Computed values

According to DFT (LDA), ordered SrS0.25Se0.75 (P4/mmm, no. 123) has a cell volume per atom of 28 Å^3/atom.

According to DFT (LDA), Na2GeBr4 (Cmmm, no. 65) has a cell volume per atom of 27 Å^3/atom.

According to PET-MAD-S 1.6 (machine-learned potential), GePb5C2 (Pmm2) has a cell volume per atom of 27 Å^3/atom.

At the DFT (r2SCAN) level, SnGe (P-3m1) shows a cell volume per atom of 29 Å^3/atom.

At the DFT-PBEsol level, ordered Cd0.5Hg0.25Zn0.25Te (P3m1, no. 156) shows a cell volume per atom of 33 Å^3/atom.

According to MACE-MPA-0 (machine-learned potential), Li4Rh2La (I4/mmm, no. 139) has a cell volume per atom of 17 Å^3/atom.

At the hybrid DFT (HSE06) level, AlScBa (P4/nmm, no. 129) shows a cell volume per atom of 33 Å^3/atom.

According to hybrid DFT (HSE06), Ru2Ni4Al3Ge3 (I4/mmm) has a cell volume per atom of 12 Å^3/atom.

At the DFT-PBEsol level, In6Zr (Fm-3m, no. 225) shows a cell volume per atom of 25 Å^3/atom.

At the hybrid DFT (HSE06) level, B19 IrW (Pmma, no. 51) (-1.5% equibiaxial strain in (100)) shows a cell volume per atom of 14 Å^3/atom. Experiment gives unstrained IrW (Pmma) a volume of 14.78 Å³/atom (diffraction).

At the rVV10 level, vanadium pentafluoride (VF5) (P4/n, no. 85) (remark: doubtful: two programs disagree under rVV10) shows a cell volume per atom of 14 Å^3/atom. As measured, VF5 (Pnma) has a volume of 14.16 Å³/atom (diffraction).

At the SCAN level, AgLiTe (Cmme, no. 67) shows a cell volume per atom of 27 Å^3/atom.